Relaxed structures from a DFT study of Hf on Ge's site in GeO2 (P3121)

They can include metastable forms and reference structures, such as a clean host or a free molecule. Learned potentials proposed many of the starting structures, and made any amorphous part.

A periodic cell (Ge23HfO48, charge +2), relaxed in r2SCAN with forces of up to 0.39 eV/Å left:
72
Lattice="-4.9875 -8.6387 0 -9.9751 0 0 0 0 -11.3487" pbc="T T T"
Ge -8.594 -6.288 -11.303
Ge -11.026 -2.007 -11.288
Ge -6.014 -1.879 -11.333
O -6.556 -0.253 -11.079
O -4.402 -4.201 -11.01
O -1.79 -0.462 -10.905
O -9.273 -4.737 -10.824
O -4.087 -6.461 -10.154
O -14.181 -7.934 -10.115
Hf -12.247 -7.548 -9.948
O -8.81 -7.37 -9.928
O -11.139 -2.967 -9.786
O -6.31 -2.767 -9.827
Ge -5.351 -4.203 -9.472
Ge -2.731 -0.05 -9.472
Ge -10.202 -4.387 -9.37
O -6.425 -5.52 -8.986
O -3.772 -1.369 -8.967
O -11.215 -5.808 -8.929
O -11.781 -8.21 -8.14
O -6.708 -8.244 -8.092
O -4.255 -4.004 -8.098
O -9.14 -4.284 -7.972
Ge -6.078 -6.659 -7.672
Ge -3.623 -2.447 -7.589
Ge -11.053 -6.833 -7.374
O -4.388 -6.816 -7.199
O -1.969 -2.743 -7.052
O -9.376 -7.08 -6.952
O -6.931 -3.038 -6.695
Ge -8.63 -3.372 -6.594
O -6.869 -6.041 -6.185
O -4.432 -1.744 -6.183
O -11.89 -6.013 -6.072
O -9.466 -1.912 -6.134
Ge -3.632 -6.271 -5.703
Ge -1.203 -1.985 -5.671
Ge -8.471 -6.407 -5.61
Ge -6.015 -2.055 -5.515
O -9.098 -4.681 -5.223
O -6.716 -0.473 -5.203
O -1.803 -0.404 -5.21
O -4.214 -4.726 -5.087
O -13.844 -7.436 -4.396
O -8.751 -7.361 -4.166
O -11.275 -3.042 -4.249
O -6.106 -2.975 -4.006
Ge -2.794 -0.162 -3.763
Ge -7.766 -0.059 -3.838
Ge -5.206 -4.445 -3.663
Ge -10.193 -4.296 -3.71
O -11.215 -5.65 -3.289
O -6.404 -5.691 -3.324
O -3.69 -1.609 -3.336
O -8.723 -1.43 -3.283
O -11.739 -8.272 -2.461
O -6.785 -8.429 -2.357
O -9.094 -4.006 -2.388
O -4.11 -4.199 -2.211
Ge -6.25 -6.814 -1.958
Ge -11.099 -6.748 -1.907
Ge -3.529 -2.51 -1.811
Ge -8.489 -2.426 -1.835
O -4.521 -6.859 -1.598
O -9.463 -6.963 -1.34
O -1.884 -2.845 -1.273
O -6.845 -2.718 -1.308
O -4.366 -1.609 -0.575
O -12.078 -6.126 -0.496
O -6.937 -6.087 -0.504
Ge -3.873 -5.65 -0.512
O -9.364 -1.776 -0.449

A periodic cell (Ge53HfO108, charge +3, atomic moments summing to 0.8 μB), relaxed in r2SCAN:
162
Lattice="7.4813 -4.3193 -11.3487 0 8.6387 -11.3487 7.4813 4.3193 11.3487" pbc="T T T"
O 7.968 2.467 -17.483
Ge 6.265 2.408 -16.976
O 5.706 3.988 -16.526
O 8.605 5.586 -15.689
O 3.675 5.708 -15.612
O 6.282 1.38 -15.504
Ge 9.708 4.324 -15.17
Ge 7.226 -0.014 -15.126
Ge 4.692 4.368 -15.11
O 8.73 2.898 -14.683
O 6.176 7.307 -14.657
O 11.172 7.2 -14.623
O 10.692 4.615 -13.736
O 5.767 4.676 -13.748
O 8.337 0.281 -13.617
Ge 6.422 6.241 -13.269
Ge 8.916 2.06 -13.168
Ge 11.373 6.164 -13.198
O 5.552 1.719 -12.774
O 8.103 6.006 -12.8
O 3.085 6.06 -12.763
Ge 8.734 -1.038 -12.254
O 7.993 2.663 -11.826
O 5.643 6.903 -11.836
O 10.561 6.884 -11.81
Ge 6.291 2.462 -11.357
Ge 8.871 6.698 -11.362
Ge 3.952 6.751 -11.39
O 3.45 8.398 -11.042
O 10.693 3.891 -10.853
O 5.7 4.031 -10.87
O 13.171 8.214 -10.88
O 8.255 8.274 -10.869
O 8.343 -0.258 -10.77
O 8.105 -3.066 -10.146
O 6.116 1.367 -9.982
O 8.649 5.637 -9.965
O 11.129 1.246 -9.885
O 3.683 5.774 -9.942
O 13.768 5.68 -9.809
O 0.918 8.678 -9.639
Ge 9.681 4.311 -9.455
Ge 4.684 4.407 -9.468
Ge 7.252 8.618 -9.458
Ge 12.208 8.618 -9.454
Ge 7.169 0.075 -9.448
O 6.153 -1.285 -9.013
O 3.659 3.049 -9
O 8.641 2.978 -8.969
O 6.189 7.307 -8.976
O 11.184 7.282 -8.945
O 8.201 0.388 -8.062
O 10.701 4.654 -8.057
O 13.233 9.025 -8.071
O 3.2 9.093 -8.145
O 5.686 4.705 -8.045
O 8.245 8.993 -8.049
Ge 6.34 -2.344 -7.599
Ge 3.9 1.973 -7.628
Ge 6.369 6.254 -7.574
Ge 8.838 1.953 -7.546
Ge 11.315 6.219 -7.547
O 8.046 -2.514 -7.161
O 5.551 1.745 -7.084
O 10.507 1.68 -7.055
O 8.024 5.995 -7.053
O 12.961 5.913 -6.964
O 5.614 10.288 -6.991
O 3.001 5.684 -6.768
Ge 1.305 5.339 -6.65
O 5.551 -1.661 -6.174
O 3.013 2.66 -6.234
O 10.514 6.935 -6.15
O 5.507 6.979 -6.205
O 10.526 -1.668 -6.092
O 8.028 2.644 -6.136
O 13.009 2.587 -6.146
Ge 3.875 -1.908 -5.693
Ge 8.815 -1.916 -5.687
Ge 1.396 2.243 -5.743
Ge 6.352 2.413 -5.657
Ge 8.843 6.704 -5.656
Ge 11.325 2.364 -5.648
Ge 3.913 6.665 -5.583
O 3.182 -0.348 -5.221
O 8.225 -0.347 -5.171
O 10.738 3.943 -5.157
O 0.849 3.999 -5.241
O 5.67 3.961 -5.154
O 3.195 8.238 -5.243
O 8.206 8.269 -5.169
O 6.143 1.35 -4.257
O 11.162 1.284 -4.255
O 8.659 5.65 -4.25
O 1.204 1.374 -4.241
O 6.211 9.954 -4.184
O 3.763 5.734 -4.084
Ge 12.161 -0.092 -3.806
Ge 2.2 -0.044 -3.793
Ge 7.199 0.018 -3.779
Ge 9.704 4.322 -3.773
Ge 4.766 4.339 -3.693
Ge 7.251 8.606 -3.724
O 13.664 2.982 -3.39
O 8.669 2.984 -3.295
O 11.166 7.32 -3.308
O 3.612 3.086 -3.177
O 6.202 7.275 -3.242
O 8.618 11.637 -3.245
O 13.189 0.304 -2.407
O 3.239 0.357 -2.423
O 8.2 0.372 -2.368
O 10.74 4.684 -2.385
O 5.797 4.634 -2.299
O 8.289 8.971 -2.343
Ge 13.702 1.898 -1.962
Ge 3.894 1.888 -1.916
Ge 8.873 1.925 -1.9
Ge 11.342 6.262 -1.903
Ge 8.872 10.556 -1.854
Ge 6.41 6.224 -1.839
O 0.471 1.87 -1.551
O 10.541 1.686 -1.401
O 8.08 6.003 -1.359
O 5.513 1.66 -1.336
O 5.546 10.195 -1.315
O 3.003 5.863 -1.248
O 12.987 2.668 -0.56
O 2.856 2.535 -0.517
O 8.059 2.636 -0.493
O 10.564 6.957 -0.478
O 5.55 6.89 -0.442
O 8.042 11.228 -0.449
Ge 6.414 2.37 0.019
Ge 11.331 2.388 0.015
Ge 8.9 6.708 0.035
Ge 6.371 10.967 0.049
Ge 3.901 6.651 0.091
O 5.667 3.897 0.49
O 10.715 3.958 0.501
O 8.231 8.262 0.536
Hf 2.702 1.083 1.413
O 6.179 1.305 1.407
O 11.181 1.325 1.409
O 8.683 5.662 1.44
Ge 4.707 4.245 1.918
Ge 9.714 4.316 1.91
Ge 7.208 8.56 1.933
O 3.729 2.803 2.384
O 8.661 2.997 2.409
O 6.121 7.242 2.382
O 5.659 4.594 3.348
O 10.737 4.714 3.296
O 8.273 8.717 3.352
Ge 8.883 1.916 3.789
Ge 6.284 6.184 3.787
Ge 3.927 1.831 3.986
O 10.567 1.697 4.251
O 7.963 5.911 4.279
O 8.105 2.604 5.227
Ge 6.454 2.349 5.759
O 5.75 3.908 6.178

A periodic cell (Ge23HfO48, charge +4), relaxed in HSE06 with forces of up to 0.16 eV/Å left:
72
Lattice="-4.9875 -8.6387 0 -9.9751 0 0 0 0 -11.3487" pbc="T T T"
Ge -8.573 -6.289 -11.306
Ge -11.036 -2.029 -11.225
O -6.529 -0.287 -10.986
O -9.257 -4.765 -10.826
O -1.795 -0.508 -10.834
O -3.999 -4.737 -10.686
O -4.498 -7.495 -10.388
Hf -12.184 -7.448 -10.062
O -8.774 -7.37 -9.957
O -6.251 -2.996 -10.005
O -14.156 -8.57 -9.922
O -11.088 -3.001 -9.773
Ge -5.223 -4.279 -9.47
Ge -10.146 -4.393 -9.391
Ge -2.756 -0.049 -9.442
O -6.133 -5.712 -9.07
O -11.172 -5.823 -9.008
O -3.797 -1.324 -8.917
O -11.924 -8.088 -8.255
O -6.69 -8.237 -8.122
O -4.3 -3.925 -8.053
O -9.149 -4.278 -7.978
Ge -6.109 -6.685 -7.611
Ge -3.68 -2.385 -7.546
Ge -11.134 -6.801 -7.415
O -4.464 -6.848 -7.077
O -2.058 -2.675 -7.001
O -9.505 -7.081 -6.944
Ge -8.682 -3.369 -6.595
O -7.002 -3.048 -6.614
O -7.007 -6.007 -6.267
O -11.959 -5.978 -6.154
O -4.535 -1.692 -6.197
O -9.531 -1.949 -6.137
Ge -8.573 -6.39 -5.663
Ge -3.642 -6.252 -5.665
Ge -1.238 -1.968 -5.659
Ge -6.086 -2.013 -5.527
O -9.153 -4.667 -5.253
O -6.833 -0.481 -5.212
O -1.781 -0.391 -5.188
O -4.189 -4.703 -5.068
O -13.756 -7.314 -4.293
O -8.705 -7.297 -4.196
O -11.297 -3.011 -4.245
O -6.017 -2.883 -3.993
Ge -7.767 -0.014 -3.816
Ge -2.718 -0.039 -3.771
Ge -5.211 -4.372 -3.73
Ge -10.195 -4.228 -3.743
O -11.14 -5.611 -3.309
O -6.295 -5.615 -3.251
O -3.652 -1.425 -3.251
O -8.779 -1.286 -3.211
O -11.677 -8.238 -2.501
O -6.724 -8.3 -2.382
O -9.121 -3.897 -2.439
O -4.059 -4.082 -2.204
Ge -10.995 -6.745 -2.003
Ge -6.204 -6.731 -1.91
Ge -8.557 -2.346 -1.85
Ge -3.461 -2.327 -1.801
O -4.515 -6.777 -1.4
O -6.915 -2.576 -1.353
O -9.457 -6.993 -1.295
O -1.91 -2.82 -1.21
Ge -3.679 -5.334 -0.91
O -12.056 -6.103 -0.628
O -6.961 -6.033 -0.518
O -4.378 -1.804 -0.458
O -9.413 -1.742 -0.438
Ge -6.052 -1.92 -0.006

A periodic cell (Ge23HfO48, charge +4), relaxed in HSE06 with forces of up to 0.17 eV/Å left:
72
Lattice="-4.9875 -8.6387 0 -9.9751 0 0 0 0 -11.3487" pbc="T T T"
Ge -8.563 -6.197 -11.299
Ge -11.046 -1.898 -11.284
O -6.673 -0.473 -11.04
O -9.216 -4.69 -10.792
O -1.858 -0.403 -10.841
O -4.088 -4.684 -10.705
Hf -11.181 -7.458 -10.307
O -13.776 -7.646 -10.013
O -8.965 -7.418 -10.014
O -6.321 -3.078 -9.974
O -11.036 -2.832 -9.803
O -9.13 -0.007 -9.465
Ge -5.284 -4.353 -9.442
Ge -10.1 -4.202 -9.361
Ge -2.825 -0.075 -9.428
O -6.27 -5.729 -9.041
O -11.101 -5.618 -8.981
O -3.86 -1.369 -8.96
O -11.514 -8.041 -8.48
O -6.884 -8.216 -8.058
O -9.028 -4.101 -8.016
O -4.338 -3.973 -8.038
Ge -6.17 -6.699 -7.59
Ge -3.697 -2.431 -7.577
Ge -11.115 -6.694 -7.481
O -4.529 -6.92 -7.083
O -2.041 -2.654 -7.083
O -9.496 -6.937 -6.928
Ge -8.644 -3.28 -6.567
O -6.959 -3.03 -6.554
O -12.03 -6.011 -6.207
O -6.984 -6.003 -6.198
O -4.471 -1.724 -6.188
O -9.545 -1.886 -6.129
Ge -3.696 -6.307 -5.691
Ge -1.269 -1.945 -5.709
Ge -8.569 -6.338 -5.615
Ge -6.014 -2.012 -5.487
O -9.147 -4.6 -5.247
O -6.768 -0.477 -5.217
O -1.831 -0.383 -5.212
O -4.215 -4.765 -5.056
O -13.784 -7.383 -4.327
O -11.359 -3.003 -4.306
O -8.729 -7.282 -4.164
O -5.956 -2.882 -3.959
Ge -7.765 -0.056 -3.855
Ge -10.242 -4.192 -3.787
Ge -2.767 -0.064 -3.787
Ge -5.202 -4.401 -3.7
O -11.136 -5.635 -3.415
O -8.719 -1.392 -3.296
O -3.694 -1.44 -3.251
O -6.359 -5.59 -3.232
O -11.701 -8.238 -2.527
O -6.772 -8.32 -2.397
O -9.258 -3.922 -2.406
O -4.06 -4.129 -2.188
Ge -11.096 -6.707 -2.074
Ge -6.204 -6.765 -1.954
Ge -8.598 -2.384 -1.87
Ge -3.521 -2.37 -1.805
O -4.537 -6.809 -1.464
O -6.992 -2.782 -1.358
O -1.934 -2.73 -1.226
O -9.75 -7.009 -0.993
Ge -3.746 -5.418 -0.844
O -12.076 -6.075 -0.662
O -6.976 -6.1 -0.531
O -4.478 -1.84 -0.493
O -9.439 -1.663 -0.525
Ge -6.145 -2.075 -0.025

A periodic cell (Ge23HfO48, charge +3, net moment 1 μB), relaxed in HSE06 with forces of up to 0.18 eV/Å left:
72
Lattice="-4.9875 -8.6387 0 -9.9751 0 0 0 0 -11.3487" pbc="T T T"
Ge -8.596 -6.299 -11.31
Ge -10.997 -2.01 -11.24
O -6.523 -0.261 -11.06
O -9.297 -4.789 -10.816
O -1.756 -0.492 -10.849
O -4.112 -4.684 -10.731
O -4.368 -7.464 -10.173
Hf -12.266 -7.56 -9.972
O -8.749 -7.38 -9.962
O -6.283 -2.928 -10.009
O -11.105 -3 -9.796
O -14.034 -8.624 -9.633
Ge -5.298 -4.246 -9.479
Ge -2.7 -0.033 -9.452
Ge -10.201 -4.413 -9.39
O -11.223 -5.823 -8.963
O -6.308 -5.575 -9.004
O -3.74 -1.317 -8.939
O -11.772 -8.164 -8.17
O -6.695 -8.201 -8.098
O -4.324 -3.903 -8.086
O -9.183 -4.259 -7.984
Ge -6.09 -6.643 -7.639
Ge -3.671 -2.382 -7.577
Ge -11.072 -6.81 -7.395
O -4.424 -6.762 -7.147
O -9.423 -7.023 -6.952
O -2.063 -2.704 -6.998
Ge -8.695 -3.357 -6.612
O -7.014 -3.037 -6.639
O -6.923 -6.029 -6.211
O -4.527 -1.698 -6.221
O -11.915 -6.008 -6.119
O -9.544 -1.944 -6.137
Ge -3.619 -6.256 -5.692
Ge -1.25 -1.987 -5.656
Ge -8.51 -6.37 -5.648
Ge -6.076 -2.021 -5.548
O -9.135 -4.661 -5.251
O -6.8 -0.486 -5.207
O -1.805 -0.417 -5.186
O -4.151 -4.721 -5.044
O -13.796 -7.377 -4.376
O -8.711 -7.3 -4.2
O -11.291 -3.034 -4.248
O -6.009 -2.904 -4.028
Ge -2.744 -0.055 -3.771
Ge -7.776 -0.026 -3.839
Ge -5.198 -4.386 -3.723
Ge -10.194 -4.255 -3.741
O -11.167 -5.606 -3.274
O -6.352 -5.584 -3.28
O -3.662 -1.45 -3.252
O -8.76 -1.328 -3.249
O -11.71 -8.224 -2.517
O -9.096 -3.929 -2.458
O -6.751 -8.292 -2.394
O -4.068 -4.086 -2.2
Ge -11.055 -6.741 -1.956
Ge -6.239 -6.712 -1.943
Ge -8.535 -2.374 -1.874
Ge -3.457 -2.352 -1.795
O -4.539 -6.749 -1.547
O -6.887 -2.595 -1.389
O -9.487 -6.983 -1.304
O -1.887 -2.792 -1.228
Ge -3.739 -5.38 -0.891
O -12.107 -6.102 -0.598
O -6.99 -6.025 -0.541
O -9.382 -1.786 -0.471
O -4.372 -1.798 -0.466
Ge -6.059 -1.888 -0.036

A periodic cell (Ge23HfO48, charge +2), relaxed in HSE06 with forces of up to 0.20 eV/Å left:
72
Lattice="-4.9875 -8.6387 0 -9.9751 0 0 0 0 -11.3487" pbc="T T T"
Ge -8.583 -6.327 -11.325
Ge -11.011 -2.068 -11.294
O -6.328 -0.33 -11.102
O -4.348 -4.452 -10.922
O -1.718 -0.536 -10.854
O -9.276 -4.832 -10.782
O -13.927 -8.285 -10.205
O -8.748 -7.432 -9.993
O -4.03 -6.851 -10.021
O -6.291 -2.851 -9.962
Hf -12.059 -7.729 -9.893
O -11.173 -3.088 -9.859
Ge -5.347 -4.211 -9.465
Ge -2.68 -0.074 -9.483
Ge -10.226 -4.453 -9.387
O -6.352 -5.546 -8.988
O -11.203 -5.869 -8.894
O -3.729 -1.34 -8.946
O -6.688 -8.205 -8.132
O -4.311 -3.923 -8.101
O -11.692 -8.257 -8.042
O -9.218 -4.222 -7.986
Ge -6.086 -6.651 -7.658
Ge -3.691 -2.393 -7.573
Ge -11.091 -6.826 -7.311
O -4.442 -6.82 -7.129
O -2.087 -2.7 -6.977
O -9.427 -6.991 -6.909
O -7.062 -2.97 -6.71
Ge -8.728 -3.34 -6.607
O -4.576 -1.674 -6.257
O -6.923 -6.02 -6.234
O -11.961 -6.015 -6.067
O -9.574 -1.926 -6.123
Ge -3.683 -6.247 -5.673
Ge -8.492 -6.34 -5.623
Ge -6.131 -1.983 -5.581
Ge -1.277 -1.973 -5.636
O -9.147 -4.64 -5.24
O -6.836 -0.446 -5.195
O -1.825 -0.399 -5.185
O -4.272 -4.705 -5.145
O -13.849 -7.374 -4.358
O -8.708 -7.271 -4.186
O -11.303 -3.037 -4.244
O -6.129 -2.902 -4.105
Ge -7.806 -0.004 -3.813
Ge -2.759 -0.042 -3.752
Ge -10.215 -4.25 -3.702
Ge -5.197 -4.312 -3.726
O -6.346 -5.561 -3.318
O -3.668 -1.43 -3.277
O -11.195 -5.583 -3.205
O -8.764 -1.316 -3.198
O -11.744 -8.193 -2.498
O -9.063 -3.937 -2.469
O -6.736 -8.257 -2.411
O -4.108 -4.044 -2.376
Ge -6.216 -6.67 -1.989
Ge -11.106 -6.724 -1.885
Ge -3.456 -2.489 -1.895
Ge -8.498 -2.394 -1.85
O -4.526 -6.802 -1.558
O -6.847 -2.65 -1.399
O -9.492 -6.944 -1.331
O -1.826 -2.776 -1.346
O -6.966 -6.063 -0.537
O -4.274 -1.83 -0.529
O -12.066 -6.25 -0.408
O -9.35 -1.902 -0.418
Ge -3.854 -5.944 -0.247
Ge -5.941 -1.963 -0.081

A periodic cell (Ge23HfO48), relaxed in HSE06 with forces of up to 0.37 eV/Å left:
72
Lattice="-4.9875 -8.6387 0 -9.9751 0 0 0 0 -11.3487" pbc="T T T"
Ge -11.073 -2.007 -11.325
O -6.685 -0.43 -10.968
O -4.299 -4.575 -10.919
O -9.218 -4.749 -10.801
O -1.688 -0.456 -10.813
O -13.913 -7.163 -10.097
O -8.707 -7.349 -9.983
O -11.26 -3.094 -9.975
O -6.239 -2.92 -9.993
Ge -7.671 -8.637 -9.46
Ge -5.245 -4.248 -9.487
Hf -7.842 -0.006 -9.461
Ge -10.232 -4.388 -9.431
O -11.229 -5.714 -8.925
O -6.271 -5.543 -8.944
O -3.715 -1.29 -8.938
O -8.933 -1.476 -8.817
O -6.678 -8.179 -8.106
O -4.23 -3.888 -8.118
O -11.674 -8.208 -7.958
O -9.283 -4.064 -8
Ge -6.086 -6.629 -7.593
Ge -3.618 -2.36 -7.57
Ge -11.036 -6.688 -7.482
Ge -8.689 -2.522 -7.471
O -4.428 -6.881 -7.108
O -9.386 -6.903 -7.003
O -7.008 -2.656 -7.031
O -1.988 -2.605 -7.024
O -6.904 -6.017 -6.179
O -4.505 -1.711 -6.221
O -11.917 -5.997 -6.145
O -9.467 -1.838 -6.074
Ge -13.573 -6.262 -5.696
Ge -6.14 -1.958 -5.691
Ge -8.541 -6.236 -5.64
Ge -1.158 -1.984 -5.625
O -4.242 -4.733 -5.189
O -6.757 -0.429 -5.15
O -1.739 -0.419 -5.158
O -9.182 -4.71 -5.115
O -13.758 -7.351 -4.348
O -8.709 -7.309 -4.278
O -11.285 -3.053 -4.262
O -6.237 -3.002 -4.303
Ge -7.71 -8.636 -3.786
Ge -10.21 -4.322 -3.76
Ge -5.22 -4.315 -3.811
Ge -7.748 0 -3.785
O -11.223 -5.638 -3.268
O -6.291 -5.587 -3.307
O -3.716 -1.33 -3.297
O -8.767 -1.29 -3.221
O -4.193 -3.926 -2.455
O -11.745 -8.209 -2.42
O -6.73 -8.216 -2.412
O -9.233 -3.905 -2.381
Ge -11.128 -6.68 -1.879
Ge -6.144 -6.654 -1.942
Ge -8.584 -2.378 -1.873
Ge -3.549 -2.4 -1.934
O -4.48 -6.807 -1.489
O -9.493 -6.928 -1.35
O -6.929 -2.648 -1.423
O -1.915 -2.621 -1.39
O -4.397 -1.732 -0.573
O -11.996 -5.982 -0.538
O -6.977 -6.033 -0.544
O -9.414 -1.76 -0.46
Ge -3.7 -6.117 -0.095
Ge -6.045 -1.95 -0.092
Ge -8.607 -6.278 -0.001

A periodic cell (Ge23HfO48, charge +1, net moment 1 μB), relaxed in HSE06 with forces of up to 0.10 eV/Å left:
72
Lattice="-4.9875 -8.6387 0 -9.9751 0 0 0 0 -11.3487" pbc="T T T"
Ge -11.004 -1.991 -11.294
O -6.565 -0.443 -11.028
O -4.276 -4.576 -10.864
O -9.166 -4.751 -10.774
O -1.566 -0.435 -10.759
O -13.956 -7.241 -10.205
O -8.729 -7.403 -10.037
O -11.184 -3.078 -9.959
O -6.189 -2.895 -9.983
Hf -8.2 -0.334 -9.998
Ge -2.693 -0.024 -9.477
Ge -10.195 -4.404 -9.42
Ge -5.25 -4.263 -9.442
O -11.278 -5.706 -8.997
O -6.319 -5.539 -8.952
O -3.69 -1.354 -8.986
O -8.951 -1.451 -8.637
O -11.814 -8.262 -8.361
O -6.756 -8.185 -8.092
O -4.238 -3.907 -8.071
O -9.283 -4.104 -7.964
Ge -11.16 -6.712 -7.596
Ge -6.198 -6.625 -7.589
Ge -3.616 -2.365 -7.566
Ge -8.689 -2.581 -7.357
O -4.551 -6.87 -7.091
O -9.549 -6.978 -7.039
O -7.003 -2.732 -6.963
O -1.995 -2.609 -6.988
O -4.523 -1.647 -6.263
O -12.036 -6.167 -6.225
O -7.068 -6.01 -6.217
O -9.465 -1.909 -5.961
Ge -8.7 -6.253 -5.678
Ge -3.717 -6.274 -5.693
Ge -6.125 -1.954 -5.669
Ge -1.183 -1.96 -5.589
O -4.246 -4.708 -5.176
O -6.842 -0.427 -5.228
O -1.733 -0.367 -5.181
O -9.278 -4.709 -5.122
O -13.815 -7.35 -4.333
O -8.804 -7.331 -4.315
O -11.318 -2.992 -4.193
O -6.153 -2.908 -4.221
Ge -12.732 -8.6 -3.804
Ge -7.717 -8.583 -3.817
Ge -5.167 -4.261 -3.764
Ge -10.208 -4.244 -3.714
O -6.286 -5.498 -3.283
O -3.656 -1.321 -3.306
O -11.227 -5.555 -3.233
O -8.738 -1.221 -3.118
O -11.692 -8.168 -2.478
O -6.743 -8.152 -2.442
O -4.081 -3.915 -2.435
O -9.2 -3.82 -2.339
Ge -6.133 -6.607 -1.956
Ge -3.399 -2.388 -1.966
Ge -11.105 -6.646 -1.891
Ge -8.46 -2.338 -1.827
O -4.458 -6.755 -1.53
O -9.462 -6.878 -1.382
O -6.818 -2.661 -1.392
O -1.744 -2.563 -1.415
O -4.219 -1.76 -0.556
O -11.976 -5.979 -0.531
O -6.942 -6.032 -0.524
O -9.248 -1.667 -0.297
Ge -3.686 -6.083 -0.122
Ge -5.863 -1.974 -0.089
Ge -8.58 -6.281 -0.012

A periodic cell (Ge23HfO48, charge +1, net moment 1 μB), relaxed in HSE06 with forces of up to 0.13 eV/Å left:
72
Lattice="-4.9875 -8.6387 0 -9.9751 0 0 0 0 -11.3487" pbc="T T T"
Ge -11.08 -1.983 -11.335
O -4.281 -4.555 -10.914
O -9.196 -4.747 -10.827
O -6.649 -0.431 -10.84
O -1.685 -0.439 -10.804
O -13.984 -7.174 -10.178
O -8.715 -7.341 -9.97
O -11.254 -3.081 -9.989
O -6.242 -2.938 -9.974
Hf -8.006 -0.035 -9.556
Ge -10.215 -4.366 -9.48
Ge -5.233 -4.262 -9.475
Ge -2.697 -0.001 -9.457
O -11.227 -5.709 -8.962
O -6.264 -5.556 -8.947
O -3.732 -1.289 -8.932
O -8.982 -1.456 -8.736
O -6.682 -8.196 -8.104
O -4.211 -3.903 -8.112
O -11.625 -8.182 -8.042
O -9.303 -4.09 -8.012
Ge -6.087 -6.649 -7.605
Ge -3.616 -2.366 -7.566
Ge -10.966 -6.548 -7.475
Ge -8.704 -2.564 -7.431
O -4.411 -6.914 -7.142
O -9.365 -6.895 -6.989
O -7.01 -2.652 -7.048
O -1.991 -2.621 -7.012
O -6.876 -6.028 -6.178
O -4.521 -1.696 -6.237
O -11.943 -6.076 -6.15
O -9.466 -1.896 -6.026
Ge -3.645 -6.279 -5.697
Ge -6.144 -1.971 -5.691
Ge -8.502 -6.233 -5.603
Ge -1.169 -2.003 -5.605
O -4.248 -4.737 -5.196
O -6.807 -0.434 -5.203
O -1.732 -0.428 -5.155
O -9.177 -4.713 -5.109
O -13.781 -7.361 -4.353
O -8.703 -7.324 -4.273
O -6.23 -2.992 -4.294
O -11.303 -3.075 -4.246
Ge -5.22 -4.314 -3.806
Ge -7.757 -0.003 -3.795
Ge -2.712 -0.012 -3.78
Ge -10.19 -4.309 -3.735
O -11.191 -5.643 -3.267
O -6.317 -5.574 -3.324
O -3.724 -1.329 -3.293
O -8.774 -1.284 -3.212
O -11.751 -8.214 -2.43
O -6.713 -8.224 -2.413
O -9.22 -3.879 -2.353
O -4.197 -3.925 -2.445
Ge -6.149 -6.649 -1.965
Ge -11.116 -6.69 -1.886
Ge -3.546 -2.398 -1.934
Ge -8.579 -2.346 -1.848
O -4.469 -6.76 -1.551
O -6.921 -2.574 -1.392
O -1.901 -2.607 -1.401
O -9.49 -6.958 -1.34
O -6.966 -6.042 -0.551
O -4.374 -1.724 -0.554
O -11.987 -6.008 -0.531
O -9.397 -1.711 -0.416
Ge -3.708 -6.082 -0.15
Ge -8.594 -6.291 -0.009
Ge -6.006 -1.958 -0.05

A periodic cell (Ge23HfO48, charge +4), relaxed in DD-RSH-CAM with forces of up to 0.64 eV/Å left:
72
Lattice="-4.9875 -8.6387 0 -9.9751 0 0 0 0 -11.3487" pbc="T T T"
Ge -8.571 -6.198 -11.277
Ge -11.07 -1.925 -11.263
O -6.621 -0.46 -11.062
O -1.86 -0.449 -10.803
O -9.13 -4.701 -10.708
O -4.171 -4.719 -10.739
Hf -11.171 -7.448 -10.338
O -13.764 -7.659 -10.047
O -8.943 -7.433 -10.041
O -6.284 -3.051 -10.007
O -11.003 -2.882 -9.826
Ge -5.278 -4.313 -9.457
O -9.045 -0.014 -9.494
Ge -2.818 -0.056 -9.429
Ge -10.065 -4.209 -9.34
O -6.252 -5.652 -9.003
O -11.042 -5.623 -8.992
O -3.824 -1.329 -8.93
O -11.478 -8.012 -8.516
O -6.886 -8.132 -8.111
O -4.322 -3.909 -8.097
O -9.07 -4.078 -7.964
Ge -6.18 -6.652 -7.603
Ge -3.702 -2.4 -7.582
Ge -11.109 -6.685 -7.513
O -4.576 -6.889 -7.063
O -2.073 -2.605 -7.072
O -9.533 -6.898 -6.9
Ge -8.648 -3.317 -6.517
O -6.99 -3.056 -6.451
O -12.064 -6.045 -6.276
O -7.029 -6.012 -6.234
O -4.519 -1.752 -6.219
O -9.569 -1.966 -6.072
Ge -3.69 -6.328 -5.712
Ge -1.278 -1.991 -5.695
Ge -8.573 -6.35 -5.619
Ge -6.004 -2.048 -5.451
O -9.137 -4.632 -5.228
O -1.821 -0.456 -5.178
O -6.741 -0.54 -5.14
O -4.203 -4.826 -5.037
O -13.724 -7.405 -4.376
O -11.359 -3.088 -4.352
O -8.676 -7.313 -4.205
O -5.851 -2.906 -3.952
Ge -10.22 -4.21 -3.8
Ge -7.741 -0.05 -3.837
Ge -2.746 -0.079 -3.793
Ge -5.16 -4.429 -3.697
O -11.048 -5.651 -3.39
O -6.318 -5.587 -3.234
O -3.639 -1.441 -3.226
O -8.704 -1.331 -3.243
O -11.71 -8.18 -2.531
O -6.781 -8.289 -2.427
O -9.272 -3.854 -2.444
O -4.046 -4.142 -2.198
Ge -6.221 -6.757 -1.975
Ge -11.132 -6.674 -2.046
Ge -8.632 -2.352 -1.865
Ge -3.526 -2.387 -1.814
O -4.581 -6.765 -1.48
O -7.057 -2.74 -1.333
O -1.986 -2.735 -1.169
O -9.855 -6.925 -0.892
Ge -3.781 -5.402 -0.864
O -12.141 -6.058 -0.692
O -7.044 -6.128 -0.597
O -4.522 -1.889 -0.553
O -9.505 -1.679 -0.545
Ge -6.16 -2.064 -0.047
